DFT results

Experiment gives CeCoIn5 (P4/mmm) a bulk modulus of 78.2 GPa (tetragonal HoCoGa5 type, powder, 295 K, high-pressure x-ray diffraction). At the r²SCAN level, tetragonal CeCoIn$_{5}$ in P4/mmm, tetragonal shows a bulk modulus of 65 GPa. At the r²SCAN level, Sc2AsSe in R3m shows a bulk modulus of 86 GPa.